{"formula": "BaCrF6", "sg": "R-3m, rhombohedral", "case": "at 4 GPa", "xc": "r2SCAN+rVV10", "total magnetic moment per atom [μB/atom]": 0.25}
{"formula": "CsLiMnTe2", "sg": "I-4m2, tetragonal", "case": "+0.8% biaxial strain in the (001) plane", "xc": "LAK", "remark": "not the ground state", "total magnetic moment per atom [μB/atom]": 1.00}
{"formula": "MoCr2Al", "sg": "Fm-3m, cubic", "xc": "r2SCAN+SOC", "remark": "doubtful", "total magnetic moment per atom [μB/atom]": 0.75}
{"formula": "FeCo2Sn4", "sg": "I4/mmm, tetragonal", "xc": "optB88-vdW", "total magnetic moment per atom [μB/atom]": 0.28}
{"formula": "Sc4HfTiIn6", "sg": "I4/mmm, tetragonal", "xc": "TPSS", "total magnetic moment per atom [μB/atom]": 0.14}
{"formula": "CoSnSi", "sg": "F-43m", "case": "on the lattice of CoAlSi", "xc": "r2SCAN+rVV10", "total magnetic moment per atom [μB/atom]": 0.00}
{"formula": "Co2Pt2CuAl", "sg": "P4mm, tetragonal", "xc": "optB86b-vdW", "total magnetic moment per atom [μB/atom]": 0.54}
{"formula": "TiAg3", "sg": "I4/mmm, tetragonal", "xc": "BEEF-vdW", "total magnetic moment per atom [μB/atom]": 0.24}
{"formula": "Sr2MnSnO6", "sg": "I4/m, tetragonal", "case": "-1.2% biaxial strain in the (001) plane", "xc": "HSE06", "total magnetic moment per atom [μB/atom]": 0.30}
{"formula": "GdTaO4", "sg": "P2/c", "case": "-2% biaxial strain in the (001) plane", "xc": "TASK", "total magnetic moment per atom [μB/atom]": 1.17, "observed": "unstrained GdTaO4 (C2/c): saturation moment per atom 1.147 μB (powder, saturating magnetisation at 2 K and 9 T)"}
{"formula": "Ti3Rh", "sg": "Fm-3m", "xc": "LDA", "remark": "not the ground state", "total magnetic moment per atom [μB/atom]": 0.00}
{"formula": "LuScTi4Co6", "sg": "I4/mmm, tetragonal", "xc": "PBEsol", "total magnetic moment per atom [μB/atom]": 0.04}
{"formula": "wolframite-type NiWO4", "xc": "TPSS", "remark": "not the ground state", "total magnetic moment per atom [μB/atom]": 0.33}
{"formula": "CaMnF6", "sg": "R-3, rhombohedral", "case": "-4.5% uniaxial strain along [0001], other dimensions held", "xc": "HISS", "total magnetic moment per atom [μB/atom]": 0.38}
{"formula": "LiRuF6", "sg": "P312, trigonal", "case": "+3% biaxial strain in the (11-20) plane", "xc": "PBEsol+SOC", "total magnetic moment per atom [μB/atom]": 0.37}
{"formula": "NbAg2Cu", "sg": "P4/mmm, tetragonal", "case": "on the lattice of NbRu2Cu", "xc": "SOGGA", "remark": "doubtful: a missing or small moment may come from starting with too little spin, or none", "total magnetic moment per atom [μB/atom]": 0.00}